1. InAlO₃ [Pm-3m, No. 221]: MS-PBEl volume 10 Å³ per atom
2. C₁₄H₄S₁₂ [P-1, No. 2], -1.2% biaxial strain parallel to (010): PET-OMat-S+D3(BJ) (machine-learned potential) volume 15 Å³ per atom; vs experiment: unstrained C14H4S12 (P-1): volume = 15.67 Å³/atom (292 K, diffraction)
3. PbAs [C2/m], -1.5% uniaxial strain along [001]: rev-vdW-DF2 volume 30 Å³ per atom
4. Y4CNS2 [P2/m], -0.8% biaxial strain in the (001) plane: GGA-PBEsol volume 18 Å³ per atom
5. LiCuAg₃Zn₄ [Imm2, No. 44], +1.5% biaxial strain parallel to (010): r²SCAN volume 15 Å³ per atom
6. GdCuO₂ [P6₃/mmc, No. 194]: GGA-PBEsol volume 16 Å³ per atom
7. sudovikovite (platinum diselenide): rVV10 volume 22 Å³ per atom; vs experiment: volume = 20.18 Å³/atom (diffraction)
8. Cd₃S₂Se [P6₃mc, No. 186]: Stillinger-Weber (force field) volume 26 Å³ per atom
9. zincblende tantalum mononitride [F-43m, No. 216]: PET-MAD-S 1.6 (machine-learned potential) volume 13 Å³ per atom; vs experiment: TaN (P6/mmm): volume = 11.28 Å³/atom (diffraction)
10. nickel selenite [Pnma, No. 62], -4.5% biaxial strain parallel to (001): r²SCAN (remark: not the ground state) volume 10 Å³ per atom
11. Ni₂GeS₄ [Fd-3m, No. 227], +1.5% biaxial strain parallel to (001): GGA-PBEsol volume 16 Å³ per atom
12. Hf₅C₄As [Immm, No. 71]: GGA-PBEsol volume 14 Å³ per atom
13. ordered Mo₀.₅W₀.₅O₃ [P4mm, No. 99], under uniaxial strain of -1.6% in the [110] direction: SevenNet-l3i5 (machine-learned potential) volume 14 Å³ per atom
14. C₃₁H₁₉N₃ [Cc, No. 9], -1.5% biaxial strain parallel to (001): PET-OMAD-S+D3(BJ) (machine-learned potential) volume 10 Å³ per atom; vs experiment: unstrained C31H19N3 (Cc): volume = 10.31 Å³/atom (102 K, diffraction)
15. V₂RhPt [P4/mmm, No. 123]: PET-OMat-S (machine-learned potential) volume 14 Å³ per atom
16. LiO₂Br [P4₂/ncm, No. 138]: r2SCAN+D3(BJ) volume 14 Å³ per atom